Calculated properties

Formula, Symmetry, Method, Remark, Formation energy from the elements [eV atom⁻¹], measured
NiPt, Pm3̄m, PBEsol, -, -0.01, "NiPt (P4/mmm): formation enthalpy = -19 kJ/mol (298 K, calorimetry)"
RuNiGe₂, Pmn2₁, r²SCAN+rVV10, doubtful: it includes the strain energy of another functional's geometry, -0.30, -
W2MoTi3Si3, I4mm, optB88-vdW, doubtful: it includes the strain energy of another functional's geometry, -0.15, -
ordered Mg₀.₅Cd₀.₅Al₀.₅Ga₁.₅Se₄, R3m, PBE+D3(BJ), doubtful: it includes the strain energy of another functional's geometry, -0.65, -
ZnIn₄GeN₆, Cm, SevenNet-0 (machine-learned potential), -, -0.01, -
La₂AlTaO₇, Cmmm, r2SCAN, -, -3.03, -
LaBiAl₂O₆, P4/mmm, PBEsol, -, -2.80, -
MnCo₂Pd, P4mm, r2SCAN, doubtful: it includes the strain energy of another functional's geometry, -0.12, -
orthorhombic cadmium stannate, -, PBEsol, -, -1.41, -
ordered SrZr₀.₅Ti₀.₅O₃, P4mm, PBE, -, -3.22, -
ordered Cd₀.₂₅Hg₀.₇₅Te, Cm, PBEsol, -, -0.18, -
ZrTl, P4/nmm, PET-OMat-S (machine-learned potential), -, 0.07, -